When Zn3SSe2 (I-4m2) (+1.6% biaxial strain in the (001) plane) is calculated with DFT-r2SCAN, the computed VBM–CBM gap is 2.00 eV. When HfZrCo2As2 (P-4m2) is calculated with DFT-r2SCAN, the hole conductivity effective mass (directional harmonic mean) is 1.196 m0. When rhombohedral Ba2ScBiO6 (R-3) (+2% (0001) biaxial strain, out-of-plane dimension fixed) is calculated with M05-2X, the computed VBM–CBM gap is 6.51 eV. When orthorhombic HfMoSi (Fmmm) is calculated with DFT-r2SCAN, the calculated density is 10.39 g/cm3, the average nearest-neighbor distance ⟨dNN⟩ is 2.612 Å, the cell length a is 5.105 Å, the cell parameter along the b axis is 8.438 Å, the c-axis length is 8.979 Å and the average Hf-site bond length (15 nearest neighbors) is 3.025 Å. When tetragonal MoNi6Al (P4/mmm) is calculated with DFT-r2SCAN, the computed VBM–CBM gap is 0.00 eV. We ran DFT-r2SCAN on monoclinic Ca2HfZrSbP3 (Pm) (under 4 GPa) (remark: without LO-TO splitting) and found that its highest Γ-point phonon frequency is 336 cm-1. When tetragonal LiFeBr4 (I-4) is calculated with DFT-PBEsol (remark: without LO-TO splitting), the highest Γ-point phonon frequency is 304 cm-1. We ran optPBE-vdW on hexagonal nickel germanide (NiGe) (P6/mmm) and found that its electronic density of states near the Fermi level (within about 0.2 eV) is 0.706 states/eV per atom and its energy per atom referenced to the Pnma structure is 104.1 meV/atom. When hcp aluminum (under uniaxial strain of -0.8% in the [0001] direction) is calculated with vdW-DF2, the lowest zone-center optical phonon frequency (negative if imaginary) is 122.0 cm-1. We ran DFT-PBEsol on C40 chromium disilicide (P6222) (remark: without LO-TO splitting) and found that its highest Γ-point phonon frequency is 483 cm-1. Measurements on CrSi2 (P6222) find a highest zone-centre phonon of 456 cm⁻¹ (the highest Raman-active mode, at 295 K, by Raman spectroscopy, on a single crystal). We ran DFT-HSE06 on orthorhombic BaZn2O3 (Immm) and found that its E_f is -1.91 eV atom⁻¹. We ran mTASK on trigonal ZrGe2O6 (P-31m) and found that its hole conductivity effective mass (directional harmonic mean) is 1.890 m0. When tetragonal YCo2Si2 (I4/mmm) is calculated with DFT-PBEsol, the phonon-induced electrical resistivity parallel to the basal plane at 300 K is 17.50 μΩ-cm, the c-axis electron-phonon resistivity at 300 K is 9.698 μΩ-cm, the electron-phonon coupling strength λ is 0.189 and the mean free path of electrons at 300 K is 10.88 nm. When tetragonal Sr8BaLaZn2 (I4/mmm) is calculated with DFT-HSE06, the electronic density of states near the Fermi level (within about 0.4 eV) is 1.133 states/eV per atom, the highest Γ-point phonon frequency of the simulation cell is 110.5 cm-1 and the energy of mixing ΔE_mix (reference states: Sr4LaZn and Sr4BaZn, both in space group P4/mmm) is 20.88 meV/atom. When tetragonal Sr2MgBN3 (P4/mmm) is calculated with MACE-MPA-0 (machine-learned potential), the C44 is 15.41 GPa, the Poisson's ratio (Voigt–Reuss–Hill average) is 0.360, the polycrystalline longitudinal sound velocity is 5.583 km s⁻¹, the polycrystalline shear wave velocity is 2.610 km s⁻¹ and the θD from the mean sound velocity is 346.4 K. When tetragonal SrCa2LaNi (P4/mmm) (-0.75% equibiaxial strain in (100)) is calculated with DFT-HSE06, the computed VBM–CBM gap is 0.00 eV. When orthorhombic Ga5Al3Sb4As4 (Amm2) is calculated with PET-OMAD-S (machine-learned potential), the polycrystalline longitudinal sound velocity is 4.478 km s⁻¹, the polycrystalline shear wave velocity is 2.567 km s⁻¹ and the θD from the mean sound velocity is 287.8 K. We ran DFT-PBEsol on B19 MoIr (+1% equibiaxial strain in (001)) and found that its cell length a is 4.453 Å, its cell parameter along the b axis is 2.773 Å, its c-axis length is 4.767 Å, its calculated density is 16.26 g/cm3, its average nearest-neighbor distance ⟨dNN⟩ is 2.723 Å and its d_min(Ir–first shell) is 2.723 Å. Experiment gives MoIr (Pmma) a = 4.429, b = 2.752, c = 4.804 Å (polycrystal, X-ray powder diffraction, on the paper's own axes). We ran PBEsol+SOC on D019 Fe3Sn and found that its electronic density of states near the Fermi level (within about 0.2 eV) is 0.647 states/eV per atom, its maximum site-projected spin moment is 2.360 Bohr magnetons and its maximum absolute local orbital moment is 0.073 Bohr magnetons. Experiment gives it an ordered moment of 2.27 μB (D0_19, for Fe, 77 K). When trigonal Ca2In2S5 (P-3m1) is calculated with r2SCAN+D3(BJ)-ATM, the computed VBM–CBM gap is 1.14 eV. We ran DFT-PBEsol on tetragonal Ir8PdPt (P4/m) and found that its bulk modulus is 356 GPa. We ran M06 on LaInO3 (P63/mmc) and found that its computed VBM–CBM gap is 3.98 eV. We ran MS0 on hexagonal ZrZnIn (P63/mmc) and found that its volume per atom is 19.3 Å³ per atom. We ran MACE-MPA-0 (machine-learned potential) on Ag2CaSrCl6 (R3) and found that its E_f is -1.75 eV atom⁻¹. When rhombohedral GaAlAsBi (R3m) (keeping the GaAlAsSb lattice) is calculated with DFT-r2SCAN, the average nearest-neighbor distance ⟨dNN⟩ is 2.515 Å and the average Bi-site bond length (4 nearest neighbors) is 2.640 Å. We ran rev-vdW-DF2 on ScPt2Ga (P4/mmm) and found that its volume per atom is 16.4 Å³ per atom. We ran DFT-PBEsol on hexagonal Hf4InC2As (P-6m2) and found that its bulk modulus is 153 GPa. When RbIF2 (P63/mmc) is calculated with DFT-HSE06 (remark: doubtful: two programs disagree under PBEsol), the c-axis length is 12.76 Å. We ran DFT-r2SCAN on La2Ti2O7 (C2/m) (remark: without LO-TO splitting) and found that its highest Γ-point phonon frequency is 847 cm-1. When tetragonal Zn4SnTe5 (I4/mmm) is calculated with r2SCAN+SOC, the electronic density of states near the Fermi level (within about 0.2 eV) is 0.261 states/eV per atom. We ran DFT-HSE06 on trigonal WPt2SSe5 (P3m1) (remark: doubtful: it includes the strain energy of another functional's geometry) and found that its E_f is -0.36 eV atom⁻¹. We ran DFT-PBEsol on hexagonal BaZrAs2 (P63/mmc) and found that its C33 is 128.1 GPa, its C44 is 57.98 GPa, its Poisson's ratio (Voigt–Reuss–Hill average) is 0.268, its polycrystalline longitudinal sound velocity is 4.412 km s⁻¹, its polycrystalline shear wave velocity is 2.482 km s⁻¹ and its θD from the mean sound velocity is 278.9 K.